[HSE06+D3(BJ)] Sb2Te in P4/nmm: formation energy from the elements = 0.16 eV per atom
[SCAN+rVV10] CsMgP in P4/nmm: formation energy from the elements = -0.80 eV per atom
[MACE-MPA-0 (machine-learned potential)] HfPd in P2₁/m: formation energy from the elements = -0.69 eV per atom; vs experimental value: HfPd (Cmcm): formation enthalpy = -134.8 kJ/mol (high-temperature mixing calorimetry at 1400 K)
[vdW-DF3-opt2] TlHF₂ in R3̄m: formation energy from the elements = -1.74 eV per atom
[LDA] NbRuIrCo in Pmmm: formation energy from the elements = -0.36 eV per atom
[r2SCAN] TiMoSe₄ in P6̄m2 (remark: doubtful: it includes the strain energy of another functional's geometry): formation energy from the elements = -0.94 eV per atom
[LDA] Zr₃AgZn₂ in P4/mmm (remark: doubtful: it relaxed to a cell whose proportions differ from the given one's by over 8%): formation energy from the elements = -0.20 eV per atom
[WC] ZrAlSe in P4/nmm (remark: doubtful: it includes the strain energy of another functional's geometry): formation energy from the elements = -0.93 eV per atom
[LDA] TaZr3CN3 in P4mm (remark: doubtful: it includes the strain energy of another functional's geometry): formation energy from the elements = -1.68 eV per atom
[PBEsol] ZnHg₃S₄ in Amm2: formation energy from the elements = -0.30 eV per atom
[PET-MAD-S 1.6 (machine-learned potential)] Fr₂ZnTe₂ in Ibam: formation energy from the elements = -0.99 eV per atom
[r2SCAN] YNi₂Al in P4/mmm: formation energy from the elements = -0.39 eV per atom